{"compound": "A-type La2O3", "method": "DFT-r2SCAN", "calculated max. energy gap near EF [eV]": 4.227, "calculated energy separation between the highest filled and lowest empty states [eV]": 4.227, "experimental value": "band gap 6.0 eV (indirect, approximate)"}
{"compound": "S", "space_group": "No. 152", "system": "arsenic at a substitutional site, doped at 1 in 24, biaxially strained by +1.5% in the (0001) plane", "method": "HSE06@PBE", "calculated max. energy gap near EF [eV]": 1.126, "calculated energy separation between the highest filled and lowest empty states [eV]": 0.985, "net magnetic moment of the simulation cell (spin only) [μ_B]": 1, "maximum local spin moment [μ_B]": 0.229, "experimental value": "undoped S (orthorhombic, Fddd): band gap 2.6 eV"}
{"compound": "wolframite InNbO4", "system": "tungsten-for-niobium substitution, substituted fraction x = 1/4", "method": "B3LYP", "calculated max. energy gap near EF [eV]": 3.218, "calculated energy separation between the highest filled and lowest empty states [eV]": 1.553, "net magnetic moment of the simulation cell (spin only) [μ_B]": 1, "maximum local spin moment [μ_B]": 0.796}
{"compound": "2H-AlP", "system": "tellurium-for-phosphorus substitution, substituted fraction x = 1/18", "method": "DFT (LDA)", "calculated max. energy gap near EF [eV]": 1.784, "calculated energy separation between the highest filled and lowest empty states [eV]": 0.000, "experimental value": "undoped AlP (phase not stated): band gap 2.45 eV (approximate)"}
{"compound": "MgCdSn2O6", "space_group": "No. 146", "system": "neutral copper interstitial defect, 40-atom simulation cell", "method": "DFT-PBEsol", "calculated max. energy gap near EF [eV]": 0.522, "calculated energy separation between the highest filled and lowest empty states [eV]": 0.000}
{"compound": "Sn3Ge2SiN8", "space_group": "No. 12", "system": "neutral silicon-on-tin antisite (6-fold site), 28-atom simulation cell", "method": "DFT-r2SCAN", "calculated max. energy gap near EF [eV]": 1.551, "calculated energy separation between the highest filled and lowest empty states [eV]": 1.551}
{"compound": "Sr2MgH6", "space_group": "P-3m1", "system": "neutral H vacancy, 27-atom cell", "method": "PBE0@PBE", "calculated max. energy gap near EF [eV]": 1.901, "calculated energy separation between the highest filled and lowest empty states [eV]": 1.803, "maximum local spin moment [μ_B]": 0.036}
{"compound": "ordered Sn0.5Ge0.5S2", "space_group": "No. 156", "system": "chlorine-for-sulfur substitution (site 2 of 4), x_Cl = 6.25%", "method": "PBE+D3(BJ)", "calculated max. energy gap near EF [eV]": 0.535, "calculated energy separation between the highest filled and lowest empty states [eV]": 0.000}
{"compound": "Ge11Si", "space_group": "No. 1", "method": "DFT-HSE06", "calculated max. energy gap near EF [eV]": 0.608, "calculated energy separation between the highest filled and lowest empty states [eV]": 0.608}
{"compound": "ordered Hf0.5Zr0.5S2", "space_group": "No. 164", "system": "neutral hafnium vacancy defect, (0001)-oriented, in-plane biaxial strain of +1.5%, supercell size 24 atoms", "method": "r2SCAN+rVV10", "calculated max. energy gap near EF [eV]": 1.092, "calculated energy separation between the highest filled and lowest empty states [eV]": 1.092}
{"compound": "Ge2Si5", "space_group": "No. 74", "method": "DFT-HSE06", "calculated max. energy gap near EF [eV]": 0.889, "calculated energy separation between the highest filled and lowest empty states [eV]": 0.889}
{"compound": "MoSeTe", "space_group": "No. 186", "system": "antimony-for-tellurium substitution, substituted fraction x = 1/8", "method": "rev-vdW-DF2", "calculated max. energy gap near EF [eV]": 0.563, "calculated energy separation between the highest filled and lowest empty states [eV]": 0.000}
{"compound": "cinnabar HgTe", "system": "antimony-for-tellurium substitution, doped at 1 in 12, biaxially strained by +2.25% in the (0001) plane", "method": "DFT-PBEsol", "calculated max. energy gap near EF [eV]": 0.269, "calculated energy separation between the highest filled and lowest empty states [eV]": 0.000, "experimental value": "undoped HgTe (phase not stated): band gap 0.0 eV (zero-gap material)"}
{"compound": "Mg2CdZnTe4", "space_group": "No. 6", "method": "HSE06@PBE", "calculated max. energy gap near EF [eV]": 2.099, "calculated energy separation between the highest filled and lowest empty states [eV]": 2.099}
{"compound": "Al5P3As2", "space_group": "Cm", "system": "neutral P vacancy (site 3 of 3), 30-atom cell", "method": "PBE0", "calculated max. energy gap near EF [eV]": 0.826, "calculated energy separation between the highest filled and lowest empty states [eV]": 0.000, "maximum local spin moment [μ_B]": 0.072}
{"compound": "CdZn2S3", "space_group": "P3m1", "system": "As substituting for S (next to 1 Cd and 3 Zn), 8.33% As", "method": "DFT-PBE", "remark": "doubtful: the moment doesn't fit the electron count, so bands are partly filled on this k-mesh", "calculated max. energy gap near EF [eV]": 1.077, "calculated energy separation between the highest filled and lowest empty states [eV]": 0.000}
{"compound": "ScAlO3", "space_group": "No. 161", "method": "HSE03", "calculated max. energy gap near EF [eV]": 6.314, "calculated energy separation between the highest filled and lowest empty states [eV]": 6.314}
{"compound": "CdZnSSe", "space_group": "No. 156", "system": "chlorine-for-selenium substitution, biaxially strained by -1.5% in the ordered crystal's own (0001) plane, 1 out of 9", "method": "PBE+D3", "calculated max. energy gap near EF [eV]": 0.416, "calculated energy separation between the highest filled and lowest empty states [eV]": 0.000, "experimental value": "Cd0.5Zn0.5S0.5Se0.5 (wurtzite, P63mc): band gap 2.45 eV (film, 300 K, optical transmission)"}
{"compound": "wurtzite AlAs", "space_group": "P63mc", "system": "Te substituting for As, 1 in 24", "method": "DFT-r2SCAN", "calculated max. energy gap near EF [eV]": 2.026, "calculated energy separation between the highest filled and lowest empty states [eV]": 0.000, "experimental value": "undoped AlAs (phase not stated): band gap 2.23 eV (indirect, Gamma-X)"}
{"compound": "SiO2", "space_group": "No. 33", "method": "PBEsol+D3(BJ)", "calculated max. energy gap near EF [eV]": 5.701, "calculated energy separation between the highest filled and lowest empty states [eV]": 5.701, "experimental value": "SiO2 (amorphous, fused silica): band gap 8.9 eV"}
{"compound": "Cd3Hg3STe5", "space_group": "No. 8", "system": "bismuth-for-mercury substitution (site 1 of 3), substituted fraction x = 1/9", "method": "DFT-r2SCAN", "calculated max. energy gap near EF [eV]": 0.554, "calculated energy separation between the highest filled and lowest empty states [eV]": 0.000}
{"compound": "InSc3Al2N6", "space_group": "No. 156", "system": "lead-for-scandium substitution (site 2 of 3), substituted fraction x = 1/9", "method": "DFT-HSE06", "calculated max. energy gap near EF [eV]": 1.254, "calculated energy separation between the highest filled and lowest empty states [eV]": 0.919, "net magnetic moment of the simulation cell (spin only) [μ_B]": 1, "maximum local spin moment [μ_B]": 0.221}
{"compound": "beta-GaS", "space_group": "P63/mmc", "method": "SCAN", "calculated max. energy gap near EF [eV]": 1.832, "calculated energy separation between the highest filled and lowest empty states [eV]": 1.832, "experimental value": "band gap 2.5 eV"}
{"compound": "In2GaAl3N6", "space_group": "No. 156", "system": "phosphorus-for-nitrogen substitution (site 4 of 6), substituted fraction x = 1/18", "method": "HSE06@PBE", "calculated max. energy gap near EF [eV]": 2.233, "calculated energy separation between the highest filled and lowest empty states [eV]": 2.233}
{"compound": "LuScSi2O7", "space_group": "No. 5", "system": "neutral oxygen vacancy defect (site 3 of 4), 33-atom simulation cell", "method": "DFT-HSE06", "calculated max. energy gap near EF [eV]": 5.494, "calculated energy separation between the highest filled and lowest empty states [eV]": 5.494}
{"compound": "GeC", "space_group": "No. 156", "system": "nitrogen-for-carbon substitution (site 4 of 5), substituted fraction x = 1/20", "method": "GFN1-xTB (tight binding)", "calculated max. energy gap near EF [eV]": 1.851, "calculated energy separation between the highest filled and lowest empty states [eV]": 0.000}
{"compound": "NaLiAl2O4", "space_group": "No. 12", "system": "neutral oxygen vacancy defect (6-fold site), 32-atom simulation cell", "method": "HSE06@PBE", "calculated max. energy gap near EF [eV]": 4.385, "calculated energy separation between the highest filled and lowest empty states [eV]": 4.385}
{"compound": "LiH2OBr", "space_group": "Cmcm", "system": "neutral Li vacancy (2-fold site), 40-atom cell", "method": "DFT-PBEsol", "remark": "doubtful: the moment doesn't fit the electron count, so bands are partly filled on this k-mesh", "calculated max. energy gap near EF [eV]": 4.559, "calculated energy separation between the highest filled and lowest empty states [eV]": 0.000}
{"compound": "Ga4P3As", "space_group": "P-4m2", "method": "PW91", "calculated max. energy gap near EF [eV]": 1.175, "calculated energy separation between the highest filled and lowest empty states [eV]": 1.175, "experimental value": "GaP0.75As0.25 (alloy, F-43m): band gap 2.12 eV (300 K, indirect, single-crystal epitaxial film, optical measurement)"}
{"compound": "ordered Ga0.5Al1.5O3", "space_group": "No. 146", "system": "neutral aluminum vacancy defect (site 1 of 3), 40-atom simulation cell", "method": "DFT-PBEsol", "calculated max. energy gap near EF [eV]": 4.523, "calculated energy separation between the highest filled and lowest empty states [eV]": 0.000, "experimental value": "Ga0.5Al1.5O3 (alloy, R-3c): band gap 7.88 eV (film, XPS energy-loss onset)"}
{"compound": "MgBrI", "system": "nanosheet", "method": "DFT-HSE06", "calculated max. energy gap near EF [eV]": 4.604, "calculated energy separation between the highest filled and lowest empty states [eV]": 4.604}
{"compound": "ordered Ge2.5Si0.5N4", "space_group": "No. 82", "system": "neutral nitrogen self-interstitial, 28-atom simulation cell", "method": "HSE06@PBE", "remark": "doubtful", "calculated max. energy gap near EF [eV]": 1.470}